crystal & space group & method & volume [Å3/atom] & observed \\
\hline
F1 O5 Sr2 Ta1 Zn1 & Pc, #7 & r2SCAN+rVV10 & 13 & - \\
Co3 Ni1 & P6$_{3}$/mmc, #194 & DFT-r2SCAN & 11 & - \\
CaRhO3 & R-3 & DFT-r2SCAN & 12 & - \\
S16 Ta9 & P6$_{3}$mc, #186 & r2SCAN+rVV10 & 19 & - \\
Cu1 In2 Pt2 Sb1 Zr3 & I$\bar{4}$m2, #119 & DFT-r2SCAN & 21 & - \\
B24 Co35 Pd1 Y12 & Cmmm, #65 & DFT-r2SCAN & 11 & - \\
molybdenum mononitride (MoN) & Pnma, #62 & DFT-r2SCAN & 10 & MoN (P63mc): volume = 10.01 Å³/atom (diffraction) \\
Ag2 Cd1 S4 Si1 & I$\bar{4}$, #82 & r2SCAN+rVV10 & 22 & - \\
Cl2 Cr4 Ge2 O9 & P321, #150 & r2SCAN+U+rVV10 & 15 & - \\
Ag7 Ga1 Mn1 Se8 Sn3 Te4 & P1, #1 & r2SCAN+rVV10 & 28 & - \\
Ba1 O2 Pd1 & Pnma, #62 & DFT-r2SCAN & 19 & - \\
As27 B26 Ga1 & C2, #5 & DFT-r2SCAN & 14 & - \\
Ru2MnSn & Cmcm & DFT-r2SCAN & 15 & - \\
Mg2In2O5 & Pbam & DFT-r2SCAN & 11 & - \\
Ba2 O9 Sr3 & I4/mmm, #139 & DFT-r2SCAN & 16 & - \\
discandium carbide (Sc$_{2}$C) & P$\bar{3}$m1, #164 & DFT-r2SCAN & 18 & - \\
Gd1 Mg1 Sn1 & I4/mmm, #139 & DFT-r2SCAN & 26 & - \\
KNa3Ga4Te8 & P422 & r2SCAN+rVV10 & 29 & - \\
Mg3 Se2 Te4 Zn3 & P$\bar{4}$m2, #115 & DFT-HSE06 & 29 & - \\
Y3Co7Au2 & Pmma & DFT-r2SCAN & 16 & - \\
Mg2CoNiIr2 & Cmcm & DFT-r2SCAN & 15 & - \\
Sc3C2 & C2/m & DFT-r2SCAN & 16 & - \\
Cd1 Hg2 Se1 Te2 & Cmc2$_{1}$, #36 & r2SCAN+rVV10 & 33 & - \\
C24 Ca11 Hf1 & C2/m, #12 & r2SCANh & 16 & - \\
Cd3 Ga1 Li4 & P$\bar{4}$m2, #115 & r2SCAN+rVV10 & 17 & - \\
Nb1 Rh1 Si1 & Pnma, #62 & DFT-r2SCAN & 15 & volume = 14.48 Å³/atom (diffraction) \\
Cl48 Gd1 Na1 Pb6 Th8 & P$\bar{3}$, #147 & r2SCAN+rVV10 & 31 & - \\
Ga1 Nb3 Si5 & Cmcm, #63 & DFT-r2SCAN & 15 & - \\
Ni2 O7 Y2 & Fd$\bar{3}$m, #227 & HSEsol & 10 & - \\
ScGa2As2Te2 & P-3m1 & r2SCAN+rVV10 & 27 & - \\
Ta4C3Sb2 & P-3m1 & r2SCAN+rVV10 & 16 & - \\
Au9 C12 Nb5 V13 & P3m1, #156 & DFT-r2SCAN & 13 & - \\